First-principles data

BaMg2O8P2 (space group P-3, #147) by HISS -> theoretical band-gap energy 7.58 eV
Mg6TeSe5 (space group C2/m) by HSE12 -> theoretical band-gap energy 2.46 eV
Cd2Pb4S3Se3 (010) (space group C2/m, #12), thickness t = 6.2 Å by DFT (PBEsol) -> theoretical band-gap energy 0.00 eV
SSeW (space group Pm, #6), ultrathin sheet, 1 ML by HISS -> theoretical band-gap energy 2.21 eV [measured: SSeW (P3m1): optical gap = 1.89 eV (film, 1 layer, 4 K, reflectance contrast and photoluminescence)]
CoSi3Zr (100) (space group Cmmm, #65), thickness t = 3.8 Å by hybrid DFT (HSE06) -> theoretical band-gap energy 0.00 eV
CoNi4Pd (space group P3m1, #156) by hybrid DFT (HSE06) -> theoretical band-gap energy 0.00 eV
Ge2S4Se4SiSn (space group P2, #3) by revPBE0 -> theoretical band-gap energy 3.77 eV
HfNbZr3, (010) surface slab, ca. 14 Å thick, in the ordered crystal's own setting, outermost Zr sites occupied by Sc by HSE03 -> theoretical band-gap energy 0.00 eV